## tetragonal Ni2W (No. 139)
DFT-PBEsol results
calculated electronic band gap: 0.00 eV

## HgPtF6 (R-3m)
SevenNet-0 (machine-learned potential) results
remark: doubtful: it relaxed to a cell whose proportions differ from the given one's by over 8%
C11: 16.14 GPa
C12: 8.65 GPa
C13: 18.20 GPa
C33: 118.0 GPa
C44: 17.13 GPa

## cubic strontium monosulfide (No. 225), in the SrSe lattice
DFT-PBE results
remark: without LO-TO splitting
highest phonon wavenumber at q = 0 (without LO–TO splitting): 127 cm^-1
measured: unstrained SrS (Fm-3m): zone-centre TO phonon = 185 cm⁻¹

## monoclinic ordered Sn0.75Ge0.25O2 (No. 12), biaxial ε∥ = -1.5%, (001) plane
DFT-PBEsol results
effective mass of electrons: 0.20 m_0

## hexagonal ordered MnSe0.5Te0.5 (No. 187), biaxial ε∥ = -1.2%, (0001) plane
DFT-PBEsol results
calculated electronic band gap: 0.00 eV
measured: MnSe0.5Te0.5 (alloy, P63mc): band gap = 2.7 eV (film, UV-visible optical transmission)

## orthorhombic Pt2NbSc (No. 38)
AM05 results
remark: doubtful: it includes the strain energy of another functional's geometry
formation energy: -0.83 eV/atom

## monoclinic NbHf2TiO8 (No. 3), -1.5% axial strain in the [010] direction
DFT-PBEsol results
lattice parameter a: 5.603 Å
b-axis lattice constant: 5.475 Å
unit-cell parameter c: 5.799 Å
ρ: 6.668 g/cm³
average nearest-neighbor distance ⟨dNN⟩: 1.989 Å
distance from oxygen to the closest atom in its first coordination shell: 1.964 Å

## trigonal MgGe2ZnO4 (No. 156)
DFT-PBEsol results
cell volume per atom: 14.2 Å^3/atom

## orthorhombic AlGaSc2N4 (No. 44)
DFT-PBEsol results
cell volume per atom: 10.2 Å^3/atom

## Tl3NSe3 (R3m)
GLLB-SC results
direction-averaged hole mass mh (harmonic mean): 0.689 m_0

## trigonal Sn2CSi (No. 156), +1.2% axial strain in the [0001] direction
DFT-r2SCAN results
DOS within ~0.2 eV of EF: 0.146 states/eV per atom

## orthorhombic GaScYN3 (No. 44)
DFT-r2SCAN results
direction-averaged hole mass mh (harmonic mean): 0.500 m_0

## vacancy-ordered double perovskite cesium hexachloroplatinate(IV) (No. 225), biaxial ε∥ = +0.75%, (001) plane
GLLB-SC results
calculated direct band gap: 3.599 eV
measured: unstrained Cs2PtCl6 (Fm-3m): optical gap = 2.16 eV (powder)

## tetragonal ordered MgS0.5Se0.5 (No. 115), under biaxial strain of +3.6% in the (001) plane, other dimensions fixed
PET-OMat-S (machine-learned potential) results
E_strained − E_unstrained: 19.94 meV atom⁻¹
mean in-plane stress (negative in compression): 3.300 GPa

## HfSiCSn (Pmm2)
revTPSS results
DOS within ~0.2 eV of EF: 0.717 states/eV per atom

## rhombohedral ordered In0.75Al0.25As (No. 160)
PBE+D3(BJ) results
cell volume per atom: 27.3 Å^3/atom

## trigonal VHf2CN2 (No. 156)
PET-OMAD-S (machine-learned potential) results
modulus of rigidity (Hill average): 157.8 GPa
E_Hill: 390.7 GPa
C11: 446.2 GPa
C12: 137.3 GPa
C13: 164.2 GPa
C33: 414.2 GPa

## monoclinic Ga2Al2NAs3 (No. 6)
DFT-PBEsol results
calculated electronic band gap: 0.00 eV

## MoS2, sheet, +2.4% biaxial strain in its plane
HSE06@PBE results
E_vac − E_CBM: 4.30 eV

## orthorhombic Al2Ga2N3P (No. 25)
MS2 results
calculated electronic band gap: 0.00 eV

## orthorhombic Ti3NbSi4 (No. 47)
SevenNet-l3i5 (machine-learned potential) results
frequency of the lowest Γ-point optical mode (negative values denote imaginary frequencies): -44.57 cm^-1

## rhombohedral TiBi2PbO6 (No. 146)
PBE0 results
calculated electronic band gap: 3.70 eV

## antifluorite dipotassium hexabromorhenate (No. 225)
DFT-r2SCAN results
remark: not the ground state
largest atomic spin magnetic moment: 2.516 Bohr magnetons

## AlN (P63/mmc)
MEAM (force field) results
bulk modulus K: 240 GPa
measured: AlN (P63mc): bulk modulus = 205 GPa

## rhombohedral ordered W0.5Mo0.5N (No. 146), biaxial ε∥ = -1.2%, (11-20) plane
DFT-PBEsol results
unit-cell parameter c: 16.86 Å
ρ: 13.15 g/cm³
average nearest-neighbor distance ⟨dNN⟩: 2.147 Å
distance from tungsten to the closest atom in its first coordination shell: 2.140 Å
maximum distance from W to its first-shell neighbors: 2.153 Å
out-of-plane strain normal to (11-20): 1.010 %

## NaLiTiCoO4 (Cm), +4.5% shear strain between [001] and [010]
DFT-PBE results
remark: doubtful
largest atomic spin magnetic moment: 2.536 Bohr magnetons

## trigonal Al3Cu2 (No. 164)
DFT (LDA) results
cell volume per atom: 14.2 Å^3/atom

## orthorhombic GeSi2O6 (No. 21)
DFT-r2SCAN results
formation energy: -2.57 eV/atom

## As2Te3, sheet
PBEsol+D3(BJ) results
VBM depth below vacuum: 4.75 eV

## orthorhombic Re2YSiC (No. 63), +1.5% axial strain in the [001] direction
SevenNet-0 (machine-learned potential) results
E_strained − E_unstrained: 1.305 meV atom⁻¹
uniaxial stress σ (positive in tension): 1.728 GPa

## wurtzite InP (P63mc)
MACE-MPA-0+D3(BJ) (machine-learned potential) results
cell volume per atom: 25.9 Å^3/atom
measured: InP (F-43m): volume = 25.03 Å³/atom (diffraction)

## hexagonal ordered GaSe0.5S0.5 (No. 186), under biaxial strain of -1.5% in the (0001) plane, other dimensions fixed
r2SCAN+D3(BJ) results
direction-averaged hole mass mh (harmonic mean): 0.402 m_0
E_strained − E_unstrained: 5.319 meV atom⁻¹
mean in-plane stress (negative in compression): -2.325 GPa